Calculated properties

PBE run on CaF2 in Fm-3m finished: calculated bandgap energy = 7.45 eV [observed: band gap = 11.92 eV]
PBE+D3(BJ) run on NbCl2Br2 in Cm, pressure: 6 GPa finished: lattice constant a = 11.13 Å, cell parameter along the b axis = 6.746 Å, c = 7.985 Å, crystal density = 4.871 g/cc, mean nearest-neighbor separation = 2.412 Å, d_min(Br–first shell) = 2.439 Å
PBEsol run on ordered SrGa1.5Al2.5 in P2, uniaxial strain ∥ [001]: -3.6%, transverse dimensions constant finished: mean nearest-neighbor separation = 2.697 Å, d_min(Ga–first shell) = 2.466 Å, longest Ga bond length in the first coordination shell = 2.654 Å
PET-OMAD-S (machine-learned potential) run on Al2CS in R3m, -0.5% axial strain in the [1-100] direction (remark: without LO-TO splitting) finished: maximum zone-center phonon frequency (no LO-TO splitting) = 727 cm^-1
PBEsol run on Li2SnPbI6 in P4/m (remark: doubtful: it includes the strain energy of another functional's geometry) finished: formation energy per atom = -0.79 eV/atom
PET-MAD-S 1.6 (machine-learned potential) run on rutile TiO2, biaxially strained by -3% in the (100) plane finished: average volume per atom = 10.1 Å^3/atom [observed: unstrained TiO2 (P42/mnm): volume = 10.39 Å³/atom (diffraction)]
r2SCAN run on AlBN2 in P-6m2 (remark: doubtful: it includes the strain energy of another functional's geometry) finished: formation energy per atom = -0.51 eV/atom
r2SCAN run on LiSbO3 in R-3 (remark: without LO-TO splitting) finished: maximum zone-center phonon frequency (no LO-TO splitting) = 659 cm^-1
PBE run on Co2SnSi in Imm2, -1% biaxial strain in the (100) plane finished: longest Sn bond length in the first coordination shell = 2.678 Å, relative change in the (100) interplanar spacing = 0.725 %
PBE run on Sc2YN3 in P-3m1 finished: average volume per atom = 12.6 Å^3/atom
PBEsol run on YScInN3 in Imm2 finished: CBM effective mass = 0.38 m_e
PET-MAD-S 1.6 (machine-learned potential) run on ordered Sn0.125Si0.875 in P3m1, biaxially strained by +1% in the (0001) plane finished: E(ε) − E(0) = 2.355 meV/atom, half-trace of the in-plane stress tensor (compression negative) = 1.713 GPa